First-principles data

compound; symmetry; system; method; remark; total magnetic moment per atom [μ_B/atom]; observed
tetragonal Sr2MnO3Cl; P4/nmm; -; r2SCAN+rVV10; -; 0.6; -
Pt6Ni2Al; C2/m; -; r2SCAN+rVV10; -; 0.3; -
hexagonal Sc2Co3Si; P6_3/mmc; (10-10) surface, 4.3 Å thick; DFT (r2SCAN); -; 0.5; -
tetragonal BaMnFeP2; I-4m2; (100) surface, 7.6 Å thick; BEEF-vdW; -; 0.8; -
cubic Nb2CrMn; Fm-3m; (110) surface, 10.8 Å thick; PBEsol+SOC; -; 0.4; -
VNbO4; C2/m; (110) surface, 11.0 Å film; vdW-DF; -; 0.3; -
Ti3CrRu4; P4/mmm; (110) surface, 6.4 Å film; DFT-PBEsol; -; 0.2; -
monoclinic MnFePt2Ni7; Cm; -; v2-sregTM; -; 1.1; -
tetragonal PrRh2Si2; I4/mmm; -; vdW-DF2; -; 0.5; -
monoclinic CaMo2O6; C2/m; -; mBEEF; -; 0.2; -
L10 CoPt; -; -; DFT (LDA); -; 1.1; net moment 1.2 μB/atom
CoPt4; -; (10-11) slab, ~7 Å slab cut parallel to {733} of the cubic parent structure, with Pd occupying the outermost Pt sites; vdW-DF-cx; -; 0.5; -
cubic VMnFeAl; F-43m; (110) surface, 6.0 Å thick; DFT (r2SCAN); doubtful; 0.9; -
orthorhombic Sr2GdO4; Pbam; (100) surface, 9.2 Å thick; HISS; -; 0.9; -
Ni; Fm-3m; (110) surface, 7.3 Å film; DFT (r2SCAN); -; 0.7; -
triclinic BaSr2CrF8; P-1; (110) surface, 10.6 Å thick; HISS; -; 0.3; -
RhMoO5; Pmma; -; AM05; -; 0.1; -
ScMoC2; -; (11-20) slab, ~8 Å thick, indexed on the ordered crystal's axes, outermost Sc replaced by Hf; hybrid DFT (HSE06); -; 0.2; -
Co2Pt2NiAl; -; (110) film, about 8 Å thick; DFT (r2SCAN); -; 0.8; -
Nb2Ru; -; (001) slab, t ≈ 10 Å, outermost Nb atoms replaced with V; PBEsol+SOC; -; 0.7; -
AgNiO2; C2/c; (001) surface, 9.9 Å film; DFT (r2SCAN); -; 0.2; -
V2Fe4Ni3Pt3; I4/mmm; -; DFT-PBEsol; -; 1.0; -
O3-CoO2; -; -; DFT (r2SCAN); -; 0.3; -
tetragonal Ni2Cu; I4_1/amd; -; r2SCAN+rVV10; -; 0.4; -
monoclinic MnPd2Al4; C2/m; -; DFT-PBEsol; -; 0.3; -
rhombohedral Hf2TiVN4; R-3m; (11-20) surface, 7.7 Å thick; DFT (r2SCAN); -; 0.3; -
cubic Cr4Ru8BeSn3; Pm-3m; -; DFT (LDA); not the ground state; 0.4; -
L12 FePd3; -; (311) surface, 3.5 Å thick; DFT-PBEsol; -; 1.1; -
monoclinic Pt2FeNi2Si2; C2/m; -; DFT-PBEsol; -; 0.3; -
tetragonal Ce2Pt5RhB2; I4/mmm; -; DFT (r2SCAN); -; 0.1; -
hexagonal ScMnGe; P-62m; (10-10) surface, 11.3 Å thick; DFT-PBEsol; -; 0.8; -
monoclinic Fe2IrRh6; C2/m; (001) surface, 12.9 Å thick; DFT-PBEsol; -; 0.6; -